First-principles data

[r2SCAN] AuCuO2 (C2/m): atomic volume = 12.7 Å³/atom
[r2SCAN] tantalum pentoxide (C2/m): atomic volume = 17.5 Å³/atom; vs expt.: Ta2O5 (Pmmm): volume 12.73 Å³/atom (diffraction)